trigonal SrPt$_{2}$B in P3$_{2}$12, carbon on the boron site, substituted fraction x = 1/9 by r2SCAN+SOC -> density of states within about 0.4 eV of the Fermi level 0.339 states/eV per atom
BaAu2SiSe4 in I222, Ga substituting for Si, 1 in 4 by PET-OMAD-S (machine-learned potential) -> substitution energy -0.21 eV
rhombohedral ordered ScP$_{0.5}$As$_{0.5}$ in R-3m by SCAN+rVV10 (remark: doubtful: it includes the strain energy of another functional's geometry) -> energy of formation -1.62 eV/atom
monoclinic ordered Ba$_{0.5}$Sr$_{1.5}$Cu in C2/m by r2SCAN -> volume 40.5 Å³/atom
monoclinic YSeO$_{3}$F in P2$_{1}$/m by HSE06 -> mean distance from Y to its 7 nearest neighbours 2.292 Å
tetragonal MnRuSe$_{2}$ in P-4m2, two-dimensional structure, 4-layer slab by LDA -> computed band gap 0.00 eV
FrRb4H5 in Immm by HSE06 -> lattice constant a 4.322 Å, lattice constant b 6.166 Å, lattice constant c 21.69 Å
trigonal MnFePdNi in P3m1, (11-20) facet, 3.8 Å thick by PBEsol -> work function 4.38 eV
trigonal Hf$_{2}$TiS$_{4}$Se$_{2}$ in P-3m1, chlorine on the sulfur site (next to 3 Ti), 25% Cl substitution by r2SCAN -> net spin moment of the cell 1 μB, largest spin moment on one atom 0.890 μB
monoclinic PbCd$_{3}$S$_{4}$ in Pm by BEEF-vdW -> computed widest gap near the Fermi level 1.103 eV, computed gap between filled and empty levels 1.103 eV
Mg5Bi, (10-10) film, about 8 Å thick ({11-20} on the underlying hexagonal axes), with Al for the outermost Mg by HSEsol (remark: doubtful) -> density of states within about 0.2 eV of the Fermi level 0.258 states/eV per atom
CaAl4 in I4/mmm, (100) surface, 10.7 Å film by r2SCAN -> work function 3.88 eV
hexagonal Zr$_{6}$MnIn$_{2}$ in P-62m, neutral zirconium vacancy (14-fold site), relative to the pure elements, supercell of 27 atoms by r2SCAN -> defect formation energy 3.00 eV
β-Y$_{2}$Si$_{2}$O$_{7}$ in C2/m, manganese on the silicon site, substituted fraction x = 1/6 by r2SCAN-L -> computed gap between filled and empty levels 0.814 eV
hexagonal Ti$_{2}$Sn in P6$_{3}$/mmc, antimony on the tin site, substituted fraction x = 1/12 by PET-OMAD-S (machine-learned potential) -> substitution energy -0.25 eV
hexagonal Ta$_{4}$AuSiC$_{2}$ in P-6m2, (11-20) facet, 6.3 Å thick by r2SCAN -> surface energy 2.58 J/m2
rhombohedral Sc$_{3}$Zr$_{5}$N$_{8}$ in R-3m, arsenic on the nitrogen site (next to 3 Sc and 3 Zr), substituted fraction x = 1/16 by SOGGA (remark: doubtful: it includes the strain energy of another functional's geometry) -> substitution energy 4.65 eV
TaW3Al12 in Immm by vdW-DF3-opt1 (remark: doubtful: it includes the strain energy of another functional's geometry) -> energy of mixing from TaAl3 and WAl3 in the I4/mmm structure -4.896 meV/atom
LaSF in P-6m2, (11-20) surface, 4.1 Å film by HSE06 -> mean distance to the nearest neighbour 2.507 Å, distance between the film's outermost nuclei 2.927 Å, shortest distance between two atoms 2.309 Å
tetragonal ZrFe$_{4}$Si$_{2}$ in P4$_{2}$/mnm, (100) facet, 10.3 Å thick by LDA -> work function 4.70 eV
monoclinic FeCo$_{4}$Ni$_{8}$ in C2/m, (100) facet, 11.7 Å thick by PBEsol -> density of states within about 0.2 eV of the Fermi level 1.190 states/eV per atom, spin polarisation near the Fermi level -75.81 %, largest spin moment on one atom 2.658 μB
lizardite (Mg$_{3}$H$_{4}$Si$_{2}$O$_{9}$) in P31m by rVV10 -> volume 10.1 Å³/atom; vs observed: volume = 9.95 Å³/atom (293 K, diffraction)
ε-InSe in P-6m2, cadmium on the indium site (site 2 of 2), substituted fraction x = 1/16 by rVV10 (remark: doubtful: the moment doesn't fit the electron count, so bands are partly filled on this k-mesh) -> net spin moment of the cell 0.544 μB, largest spin moment on one atom 0.035 μB
cubic ScPdAuZn in F-43m, neutral antisite scandium on the palladium sublattice, 32-atom simulation cell by r2SCAN -> density of states within about 0.4 eV of the Fermi level 0.537 states/eV per atom
tetragonal HfGeO$_{4}$ in P4/nbm, titanium on the hafnium site, substituted fraction x = 1/8 by LDA (remark: doubtful: it includes the strain energy of another functional's geometry) -> substitution energy 2.28 eV
Si4CGe3 in P3m1 by PBEsol -> density of states within about 0.2 eV of the Fermi level 0.145 states/eV per atom
tetragonal V$_{8}$Zn in I4/mmm, molybdenum on the vanadium site (next to 12 V and 2 Zn), substituted fraction x = 1/24 by PBEsol -> density of states within about 0.4 eV of the Fermi level 1.232 states/eV per atom
monoclinic Pb$_{4}$ZnSnHg$_{2}$Te$_{8}$ in C2/m by r2SCAN -> mean distance from Sn to its 6 nearest neighbours 3.118 Å, mean distance from Zn to its 6 nearest neighbours 2.995 Å
tetragonal Hf$_{4}$NbC$_{5}$ in I4/m, molybdenum on the niobium site, substituted fraction x = 1/4 by HSE06 -> density of states within about 0.4 eV of the Fermi level 0.189 states/eV per atom
monoclinic Cs$_{2}$BeO$_{2}$ in C2/m, (010) facet, 11.7 Å thick by r2SCAN -> computed band gap 2.37 eV
InSbSe$_{3}$, lead on the indium site in a sheet, 25% Pb substitution by HSEsol (remark: doubtful) -> work function 5.48 eV
MgPd6Ga8, (10-11) film, about 12 Å thick (on the ordered crystal's own axes), with Al for the outermost Ga by r2SCAN -> work function 4.46 eV